Crystal, Symmetry, Case, Theory, Result, experiment
Mo2RhCo, P4/mmm, -, r2SCAN+rVV10, atomic volume 13.6 A^3/atom, -
ordered Cd0.2Hg0.4Zn0.4Se, No. 160, -, r2SCAN+D3(BJ), atomic volume 26.1 A^3/atom, -
C10H4Cl4N2O2, No. 15, at 6 GPa, HSE06+D3(BJ), computed band gap Eg 3.15 eV, -
Ba3V2O8, R-3m, -2% biaxial strain in the (0001) plane, SCAN+rVV10, computed minimum direct band gap 4.462 eV, "unstrained Ba3V2O8 (R-3m): optical gap = 3.57 eV (powder, diffuse reflectance edge)"